Calculated properties

When Si2SO3 (Cc) (P1 order with 54% unlike pairs) is calculated with HSE, the calculated bandgap is 6.06 eV. We ran DD-RSH-CAM on H-type La2Si2O7 and found that its calculated bandgap is 8.60 eV. When GaAlIn3PAs4 (C2, no. 5) (under biaxial strain of -4.5% in the (100) plane, other dimensions fixed) is calculated with HSE, the calculated bandgap is 1.65 eV. We ran GW (G₀W₀@r2SCAN) on Ge3Si3N8 (R3, no. 146) ((0001) biaxial strain, ε = -1.5%) and found that its calculated bandgap is 5.19 eV. When SnZrSe2Te2 (P2/m, no. 10) (constrained to the TiSnSe2Te2 lattice) is calculated with optB88-vdW, the calculated bandgap is 0.00 eV. We ran OFR2 on InRuMg (Amm2, no. 38) and found that its calculated bandgap is 0.00 eV. We ran HSE on Zn2Mg2STe3 (R3m, no. 160) and found that its calculated bandgap is 1.40 eV. When SnPd2U2 (P4/mbm, no. 127) is calculated with HSE, the calculated bandgap is 0.00 eV. Experimentally, it has a band gap of 0 eV (a metal, no gap). We ran r²SCAN on delafossite GaCuO2 (+3.38% [1-100]/[0001] shear strain) and found that its calculated bandgap is 1.26 eV. Experimentally, unstrained GaCuO2 (R-3m) has a band gap of 2.55 eV (powder, optical absorption). When WV6Si (Pm-3, no. 200) is calculated with DFT-LDA, the calculated bandgap is 0.00 eV. When Hg3Be3SeTe5 (P3m1, no. 156) is calculated with HSEsol, the calculated bandgap is 0.31 eV. We ran HSE12s on IrPd3 (Pm-3m) (on the lattice of IrRh3) and found that its calculated bandgap is 0.00 eV.